CHGNet 0.3.0 (machine-learned potential) run on CsCl-type cesium iodide (space group Pm3̄m, #221), external pressure of 4 GPa finished: volume = 41.0 Å³/atom [expt.: CsI (Pm-3m) at ambient pressure: volume 47.62 Å³/atom (diffraction)]